{"formula": "Ag3CuAl2", "sg": "Pm", "xc": "mBEEF", "density of states within about 0.2 eV of the Fermi level [states/eV per atom]": 0.238}
{"formula": "cubic Fe3S4 (iron(II,III) sulfide)", "sg": "Fd-3m", "xc": "PBEsol+SOC", "remark": "doubtful", "density of states within about 0.4 eV of the Fermi level [states/eV per atom]": 0.950, "largest spin moment on one atom [μB]": 1.441, "largest orbital moment on one atom, in size [μB]": 0.058}
{"formula": "orthorhombic In3PAs2", "sg": "Cmc21", "xc": "GFN1-xTB (tight binding)", "shear modulus (Hill average) [GPa]": 17.24, "Young's modulus (Hill average) [GPa]": 47.05, "Poisson's ratio (Hill average)": 0.364, "Vickers hardness (empirical estimate) [GPa]": 2.604, "longitudinal speed of sound in a polycrystal [km/s]": 3.909, "transverse speed of sound in a polycrystal [km/s]": 1.806}
{"formula": "CoSi2", "sg": "I4/mcm", "case": "at 6 GPa", "xc": "SCAN+rVV10", "density of states within about 0.2 eV of the Fermi level [states/eV per atom]": 0.303}
{"formula": "trigonal NiCu2Al3", "sg": "P-3m1", "xc": "r2SCAN", "energy of formation [eV per atom]": -0.38}
{"formula": "tetragonal Cs3AuI2", "sg": "I4/mmm", "xc": "LDA", "calculated smallest direct gap [eV]": 2.820}
{"formula": "hexagonal ScAgO2", "sg": "P63/mmc", "case": "biaxial ε∥ = +0.5%, (0001) plane", "xc": "PET-OMAD-S (machine-learned potential)", "volume [Å³ per atom]": 13.6}
{"formula": "Sr2Ag2HfSe5", "sg": "C2/m", "xc": "PET-MAD-S 1.6 (machine-learned potential)", "remark": "without LO-TO splitting", "top optical phonon [cm⁻¹]": 208}
{"formula": "orthorhombic La4Pt2Cu3Ag3", "sg": "Fmm2", "xc": "BEEF-vdW", "remark": "doubtful: it relaxed to a cell whose proportions differ from the given one's by over 8%", "density of states within about 0.4 eV of the Fermi level [states/eV per atom]": 0.713, "energy of mixing from La2PtCu3 and La2PtAg3 in the Pmm2 structure [meV/atom]": 16.40}
{"formula": "monoclinic ordered Sn0.25Si0.375Ge0.375", "sg": "Cm", "xc": "PET-OMat-S (machine-learned potential)", "longitudinal speed of sound in a polycrystal [km/s]": 4.942, "transverse speed of sound in a polycrystal [km/s]": 2.947, "elastic Debye temperature [K]": 331.0}
{"formula": "monoclinic Y2Cu2Sn", "sg": "P2/m", "xc": "LDA", "density of states within about 0.4 eV of the Fermi level [states/eV per atom]": 0.669}
{"formula": "rhombohedral Ba3Bi2", "sg": "R-3", "case": "cell parameters taken from Sr3Bi2", "xc": "r²SCAN+D4", "remark": "doubtful: the gap is so narrow that the bands may be crossed or inverted", "calculated smallest direct gap [eV]": 0.104}
{"formula": "matlockite-type BaFCl", "sg": "P4/nmm", "case": "under +1.2% shear between [001] and [110]", "xc": "HSE06", "remark": "without LO-TO splitting", "top optical phonon [cm⁻¹]": 278}
{"formula": "orthorhombic TaSi2 (tantalum disilicide)", "sg": "Cmcm", "xc": "HSE12s+SOC", "calculated band gap [eV]": 0.00, "measured": "TaSi2 (P6422): band gap 0 eV (a metal, no gap)"}
{"formula": "monoclinic Li2ZnSnSTe3", "sg": "Cm", "xc": "PBEsol", "calculated band gap [eV]": 0.36}
{"formula": "rhombohedral Sc2ZnGeO6", "sg": "R3", "xc": "RPA@r²SCAN", "energy of formation [eV per atom]": -2.81}
{"formula": "cubic TaRu2Al", "sg": "Fm-3m", "case": "cell parameters taken from TaCo2Al", "xc": "BEEF-vdW", "density of states within about 0.2 eV of the Fermi level [states/eV per atom]": 0.045}
{"formula": "SrAl2SnSi", "sg": "I4mm", "xc": "PBEsol", "remark": "doubtful", "density of states within about 0.2 eV of the Fermi level [states/eV per atom]": 0.324}
{"formula": "orthorhombic BaAlGaSe4", "sg": "Ama2", "xc": "PET-OMat-S (machine-learned potential)", "volume [Å³ per atom]": 30.3}
{"formula": "monoclinic ordered ScBr2I0.5Cl0.5", "sg": "Cm", "xc": "sX-LDA", "mean electron mass [electron masses]": 1.05}
{"formula": "cubic Ge6SiO8", "sg": "F-43m", "xc": "PBEsol", "mean electron mass [electron masses]": 0.55}
{"formula": "rhombohedral LaY3O6", "sg": "R3", "xc": "r2SCAN", "calculated smallest direct gap [eV]": 5.045}
{"formula": "cubic Ba2IrZnO6", "sg": "Fm-3m", "case": "biaxial ε∥ = +2%, (001) plane", "xc": "PBEsol+SOC", "remark": "not the ground state", "density of states within about 0.2 eV of the Fermi level [states/eV per atom]": 0.504, "largest spin moment on one atom [μB]": 0.851, "largest orbital moment on one atom, in size [μB]": 0.089}
{"formula": "rhombohedral RuCu4", "sg": "R-3m", "xc": "r²SCAN+rVV10", "density of states within about 0.2 eV of the Fermi level [states/eV per atom]": 0.646}